{"compound": "cubic perovskite PbSnO3", "space_group": "Pm-3m", "method": "DFT (LDA)", "calculated lowest direct bandgap [eV]": 2.202, "experiment": "PbSnO3 (Fd-3m): band gap 2.8 eV (powder, UV-vis diffuse reflectance)"}
{"compound": "B2TaNbO8", "space_group": "I-4m2, tetragonal", "method": "DFT (LDA)", "calculated lowest direct bandgap [eV]": 3.125}
{"compound": "MgZr2O5", "space_group": "Cmcm, orthorhombic", "system": "(001)-plane biaxial strain: +1.5%, cell clamped out of plane", "method": "DFT-PBEsol", "calculated lowest direct bandgap [eV]": 4.343}
{"compound": "Sc2Cd3Sb4", "space_group": "P-43m, cubic", "system": "at p = 1 GPa", "method": "DFT-PBEsol", "calculated lowest direct bandgap [eV]": 0.820}
{"compound": "K2PbSnO3", "space_group": "C2, monoclinic", "system": "+2% isotropic strain within the (001) plane", "method": "HSE06@PBE", "remark": "doubtful: the step to a band edge, which was taken from another method's bands, may not hold here", "calculated lowest direct bandgap [eV]": 1.940}
{"compound": "TiSi5N8", "space_group": "I-4, tetragonal", "method": "B3LYP", "calculated lowest direct bandgap [eV]": 4.563}
{"compound": "TiWO5", "space_group": "Pmn21", "system": "-2.4% biaxial strain in the (001) plane", "method": "DFT-r2SCAN", "calculated lowest direct bandgap [eV]": 1.260}
{"compound": "skippenite (Bi2Se2Te)", "space_group": "R-3m", "system": "+1.6% uniaxial strain along [11-20]", "method": "B3LYP", "calculated lowest direct bandgap [eV]": 1.311, "experiment": "unstrained Bi2Se2Te (alloy, R-3m): band gap 0.25 eV (ARPES at 10-80 K)"}
{"compound": "wurtzite gallium arsenide", "system": "at p = 2 GPa", "method": "DFT-HSE06", "calculated lowest direct bandgap [eV]": 1.545, "experiment": "GaAs (F-43m) at ambient pressure: band gap 1.42 eV (298 K, direct)"}
{"compound": "zinc-blende gallium nitride", "method": "PBE0@PBE", "calculated lowest direct bandgap [eV]": 3.364, "experiment": "band gap 3.3 eV (zincblende, low temperature)"}
{"compound": "tetragonal BaTiO3", "space_group": "P4mm", "method": "AM05", "calculated lowest direct bandgap [eV]": 2.240, "experiment": "smallest direct gap 3.13 eV (tetragonal, single crystal, 298 K, from k^2 extrapolation, optical absorption edge)"}
{"compound": "CsKHfF6", "space_group": "P3m1, trigonal", "method": "GW (G0W0@PBE)", "calculated lowest direct bandgap [eV]": 10.63}
{"compound": "GaAlO3", "space_group": "R-3", "method": "DFT-r2SCAN", "calculated lowest direct bandgap [eV]": 4.999, "experiment": "GaAlO3 (alloy, R-3c): band gap 6.45 eV (film, XPS energy-loss onset)"}
{"compound": "BaSrZr2O6", "space_group": "Pmm2, orthorhombic", "system": "under uniaxial strain of -2% in the [100] direction", "method": "GLLB-SC", "calculated lowest direct bandgap [eV]": 6.625}
{"compound": "ordered In0.5Ga0.5P", "space_group": "P3m1, trigonal", "method": "GW (G0W0@PBE)", "calculated lowest direct bandgap [eV]": 1.315, "experiment": "In0.5Ga0.5P (alloy, F-43m): band gap 1.9 eV (298 K, direct, random alloy (disordered Ga/In))"}
{"compound": "Bi2O3 (bismuth(III) oxide)", "space_group": "Fdd2, orthorhombic", "system": "+1% isotropic strain within the (010) plane", "method": "DFT-PBEsol", "calculated lowest direct bandgap [eV]": 1.853, "experiment": "unstrained Bi2O3 (β, tetragonal, P-421c): band gap 2.58 eV"}